{"compound": "monoclinic Ca2ZrTiO6", "space_group": "C2/m", "method": "GGA-PBE", "volume [Å³ per atom]": 12.4}
{"compound": "monoclinic In2Ga2As3Sb", "space_group": "Pm", "method": "PET-MAD-S 1.6 (machine-learned potential)", "volume [Å³ per atom]": 27.0}
{"compound": "tetragonal BaFe2PAs", "space_group": "I4mm", "method": "GGA-PBE", "volume [Å³ per atom]": 19.0}
{"compound": "rhombohedral TiZr3S8", "space_group": "R-3m", "method": "PET-OMat-S (machine-learned potential)", "volume [Å³ per atom]": 22.8}
{"compound": "beta-GaS", "space_group": "P63/mmc", "method": "PET-OMAD-S+D3(BJ) (machine-learned potential)", "volume [Å³ per atom]": 20.2, "experiment": "volume 21.57 Å³/atom (diffraction)"}
{"compound": "rhombohedral Zn2SnSiO6", "space_group": "R3", "method": "GGA-PBEsol", "volume [Å³ per atom]": 9.9}
{"compound": "tetragonal SrZn2Ag", "space_group": "P4/mmm", "method": "SevenNet-l3i5 (machine-learned potential)", "volume [Å³ per atom]": 22.4}
{"compound": "tetragonal Sc2InGaN4", "space_group": "I4/mmm", "method": "GGA-PBE", "volume [Å³ per atom]": 11.6}
{"compound": "rock-salt ZrC", "space_group": "Fm-3m", "method": "GGA-PBE", "volume [Å³ per atom]": 13.1, "experiment": "volume 12.98 Å³/atom (298 K, diffraction)"}
{"compound": "monoclinic aluminium arsenide (AlAs)", "space_group": "C2/m", "method": "GFN1-xTB (tight binding)", "volume [Å³ per atom]": 23.5, "experiment": "AlAs (F-43m): volume 22.67 Å³/atom (diffraction)"}
{"compound": "orthorhombic TiSnS4", "space_group": "Imma", "method": "GGA-PBE", "volume [Å³ per atom]": 22.4}
{"compound": "rhombohedral MgCdSn2O6", "space_group": "R3", "method": "r2SCAN meta-GGA", "volume [Å³ per atom]": 12.1}